Simulation summary

crystal, space group, system, theory, theoretical band gap [eV], experiment
NiPt₂Co, I4/mmm, "(1 0 0) slab, 3.8 Å film", PBEsol, 0.00, -
ScSeS, C2/m, "(001) surface, 10.1 Å film", HSE06, 1.91, -
Sb₂Te₅, C2/m, "2D form, 3 layers", HISS+SOC, 0.73, -
Ti2NbMo3, Amm2, -, HISS, 0.00, -
Hf3Mo2Pd, Cmmm, "(010) surface, 13.7 Å film", HISS, 0.00, -
AlSc₅Mg₄, P4/mmm, -, HSE06, 0.00, -
RuTi₄, R3̄m, "(101̄0) slab, 6.4 Å film", r2SCAN, 0.00, -
In₅N₂As₂Sb, Cm, "(0 1 0) slab, 8.0 Å film", SOGGA, 0.56, -
Pd₂Zr₃Hf, P4mm, "(1 1 0) slab, 9.3 Å film", PBEsol, 0.00, -
GaLiO₂, I4̄2d, -, HISS, 6.04, "GaLiO2 (orthorhombic, Pna21): band gap = 5.6 eV"
CaBa₈, I4/mmm, "(1 0 1) slab, 11.2 Å film", PBEsol, 0.00, -
SnGe₃O₄, P1, -, rev-vdW-DF2, 1.81, -
SrTe, P6₃/mmc, "(112̄0) slab, 11.5 Å film", optPBE-vdW, 1.78, bulk SrTe (Fm-3m): smallest direct gap = 3.6 eV (optical spectroscopy)
Pt₃CoMn₄, Pmmm, -, vdW-DF2, 0.00, -
Y₆CSe₃S₂, C2/m, -, optB86b-vdW, 0.00, -
Ni₃Mn₂, C2/m, -, BEEF-vdW, 0.00, -